DFT results

InGa2Al2P5 in Pm / GFN1-xTB (tight binding) / average volume per atom 22.7 Å³ per atom
LiTi3S6 in P-3m1, No. 164 / DFT-PBEsol / density of electronic states g(E) within roughly 0.4 eV on either side of the Fermi level 0.346 states/eV per atom
SrIr2 in Fd-3m, No. 227, ruthenium on the iridium site (Ru_Ir), 1 in every 16 substituted / DFT-PBEsol / substitutional energy 0.90 eV
La4Pt4BiSb3 in P-43m, No. 215 / DFT-PBEsol / ΔHf -1.11 eV atom⁻¹
(1 1 0)-oriented zinc blende indium monophosphide surface, 12.5-Å-thick slab / HSE06@PBE / computed E_gap 1.79 eV; vs expt.: bulk InP (sphalerite, F-43m): band gap 1.35 eV (at Γ)
SnGe2O6 in C2/c, No. 15, bismuth on the tin site (Bi_Sn), 1 in every 4 substituted / PBE+D3(BJ) / total spin magnetic moment of the cell 0.993 Bohr magnetons / largest atomic spin magnetic moment 0.171 Bohr magnetons
Ti4HfCN4 in R3m, Se substituting for N (site 2 of 4), 8.33% Se / DFT-PBE / cell length a 3.126 angstrom / lattice constant c 38.02 angstrom / average bond length at the dopant site (6 nearest neighbors) 2.478 angstrom / relative change in volume per atom 5.409 %
WMo3Se2Te6 in Pmm2, Fe substituting for Mo (next to 6 Te), 1 in 6 / rev-vdW-DF2 / total spin magnetic moment of the cell 2 Bohr magnetons / largest atomic spin magnetic moment 1.840 Bohr magnetons
titanium (Ti) in Fm-3m, No. 225, substitutional hafnium impurity (Hf_Ti), 1 in every 27 substituted / DFT-PBEsol / density of electronic states g(E) within roughly 0.4 eV on either side of the Fermi level 1.702 states/eV per atom
A15 Zr3Sn, antimony on the tin site (Sb_Sn), 1 in every 8 substituted / DFT-r2SCAN / substitutional energy -0.31 eV
galena (PbS) in Fm-3m, (110) surface, 4.2 Å film / DFT-HSE06 / conduction band minimum below the vacuum level 2.83 eV; vs expt.: PbS (Fm-3m): electron affinity 4.6 eV (300 K)
In2GaP3 in Imm2, (100) surface, 6.1 Å film / DFT-PBE (remark: doubtful: it includes the strain energy of another functional's geometry) / surface formation energy 0.65 J m-2
HfSnGe2O8 in I-4m2, No. 119 / DFT-PBEsol / ΔHf -2.18 eV atom⁻¹
Ti2CN in R-3m, No. 166, neutral interstitial hydrogen (H_i), supercell size: 28 atoms / DFT-r2SCAN / density of electronic states g(E) within roughly 0.4 eV on either side of the Fermi level 0.298 states/eV per atom
hexagonal germanium(IV) oxide / rigid-ion Morse (force field) / average volume per atom 16.6 Å³ per atom; vs expt.: volume 13.53 Å³/atom (diffraction)
Ta2NbRu3 in P4/mmm, (110) surface, 4.3 Å film / DFT-PBE (remark: doubtful: it includes the strain energy of another functional's geometry) / surface formation energy 2.42 J m-2